Calculated properties

When Mn5Ga2Ge in I-4m2 (-2% biaxial strain in the (001) plane) is calculated with DFT-PBEsol (remark: not the ground state), the volume is 12.0 Å³/atom.
As measured, unstrained Al2Cu (I4/mcm) has a volume of 14.96 Å³/atom (diffraction). When θ-Al2Cu in I4/mcm (-1.2% biaxial strain in the (100) plane) is calculated with DFT-HSE06, the volume is 14.5 Å³/atom.
When Ba6SnO8 in Fm-3m is calculated with WC, the volume is 20.7 Å³/atom.
When Mn3FeAl4 in #123 is calculated with PET-OMat-S (machine-learned potential) (remark: doubtful: it relaxed to a cell whose proportions differ from the given one's by over 8%), the volume is 12.9 Å³/atom.
We ran DFT-PBEsol on SrAg4Zn in P-6m2 and found that its volume is 20.4 Å³/atom.
When BaCa2Sn in #63 is calculated with DFT-HSE06, the volume is 40.7 Å³/atom.
When Mn2NiGa3 in P4/mmm is calculated with DFT-PBEsol, the volume is 12.4 Å³/atom.
When Co2Pd3Pt4 in #12 is calculated with EAM (force field), the volume is 14.0 Å³/atom.
We ran optB86b-vdW on TiZnPb2 in #123 and found that its volume is 22.0 Å³/atom.
When Al2GeS in #122 (under 6 GPa) is calculated with MACE-MPA-0 (machine-learned potential), the volume is 20.8 Å³/atom.
When BaAl2SnO6 in #123 (under 12 GPa) is calculated with DFT (LDA), the volume is 9.9 Å³/atom.
In the lab, NiTiO3 (R-3) shows a volume of 10.08 Å³/atom (diffraction). We ran PET-OMat-S (machine-learned potential) on NiTiO3 in #62 and found that its volume is 10.1 Å³/atom.
We ran DFT-PBEsol on Zr2N2Te in #71 and found that its volume is 19.2 Å³/atom.
We ran DFT-PBEsol on PtAu2AgIn2 in R3m (at 4.5 GPa) and found that its volume is 20.0 Å³/atom.
We ran DFT-PBEsol on Rb4SiO4 in P-1 and found that its volume is 19.9 Å³/atom.
When Pd5Ag2Te in #107 is calculated with DFT-r2SCAN, the volume is 16.6 Å³/atom.
When Mg2LaBiO6 in #146 (ordered, space group R3, 100% unlike pairs) is calculated with DFT-PBEsol, the volume is 12.6 Å³/atom.
When Ge4Sn4S2Te5Se in #10 (+1.5% equibiaxial strain in (001)) is calculated with SOGGA, the volume is 25.6 Å³/atom.
We ran DFT-r2SCAN on Ta2MoGe2Si4 in #5 (under 3 GPa) and found that its volume is 14.4 Å³/atom.
When Mg6Rh2Pt in #164 (+2% equibiaxial strain in (0001)) is calculated with PET-OMAD-S (machine-learned potential), the volume is 17.1 Å³/atom.
In the lab, unstrained Li2BaSiO4 (P63cm) shows a volume of 12.55 Å³/atom (298 K, diffraction). When Li2BaSiO4 in #121 (+2% equibiaxial strain in (100)) is calculated with DFT-PBEsol, the volume is 12.4 Å³/atom.
When La4PtO8 in #65 (under 1.5 GPa) is calculated with PET-OMat-S (machine-learned potential), the volume is 14.5 Å³/atom.
When unstrained SiO2 (P3221) is measured, the volume is 12.55 Å³/atom (diffraction). When SiO2 in #182 (uniaxial strain ∥ [0001]: -2.4%) is calculated with rigid-ion Morse (force field) (remark: doubtful), the volume is 16.8 Å³/atom.
Experimentally, unstrained Cu3PSe4 (Pmn21) has a volume of 20.45 Å³/atom (diffraction). When Cu3PSe4 in #31 (-3% equibiaxial strain in (001)) is calculated with PET-OMat-S (machine-learned potential), the volume is 20.2 Å³/atom.